Calculated properties

With PET-OMat-S (machine-learned potential), we obtain for Hf3Mo2Ga3 (P63/mcm) a volume of 17.7 Å³ per atom. With PET-OMAD-S (machine-learned potential), we obtain for Sc3Al2InN6 (P1) (P1 order) a shear modulus (Hill average) of 118.6 GPa, a Young's modulus (Hill average) of 290.7 GPa, a highest zone-centre vibration of the computed cell of 674.9 cm⁻¹, an energy relative to the Cm order of -5.229 meV/atom, a Poisson's ratio (Hill average) of 0.225 and a longitudinal speed of sound in a polycrystal of 8.093 km/s. With PET-OMAD-S (machine-learned potential), we obtain for HfN (P63/mmc) (+1.2% uniaxial strain along [0001]) an energy relative to the unstrained cell of 1.964 meV/atom and a uniaxial stress, positive in tension of 4.569 GPa. Calculations on Ge3C (P-3m1) with GFN1-xTB (tight binding) yield a shear modulus (Hill average) of 30.37 GPa, a Young's modulus (Hill average) of 82.64 GPa, an elastic constant C11 of 133.8 GPa, an elastic constant C12 of 94.77 GPa, an elastic constant C13 of 57.57 GPa and an elastic constant C33 of 203.7 GPa. Calculations on BaLaInO4 (I4mm) with r2SCAN yield a volume of 16.1 Å³ per atom. With SevenNet-0 (machine-learned potential), we obtain for Zn2SnGeO6 (R3) (+1.6% biaxial strain in the (10-10) plane, other dimensions held) an energy relative to the unstrained cell of 6.742 meV/atom and a mean in-plane stress, positive in tension of 5.983 GPa. Calculations on KF (Fm-3m) (at 12 GPa) with GW (G₀W₀@PBE) yield a theoretical smallest direct gap of 10.95 eV. In the lab, KF (NaCl structure, Fm-3m) at ambient pressure shows a band gap of 11.0 eV (approximate value). With LDA, we obtain for HgMgSeTe (P4/mmm) (remark: doubtful) a lowest optical phonon at the zone centre (negative if imaginary) of 45.08 cm⁻¹. Calculations on zincblende InP with PBEsol yield a volume of 25.9 Å³ per atom. In experiments on InP (F-43m), the volume is 25.27 Å³/atom (diffraction). Calculations on Co2AgPd (P2/m) (spins alternating (100) planes) with PBEsol yield a magnetic moment of 0.00 μB per atom. With GFN1-xTB (tight binding), we obtain for AlB5N5P (P3m1) a density of states within about 0.4 eV of the Fermi level of 0.279 states/eV per atom. With PBE, we obtain for rocksalt LaO a density of states within about 0.2 eV of the Fermi level of 0.520 states/eV per atom and a mean Fermi velocity of 6.806 10⁵ m/s.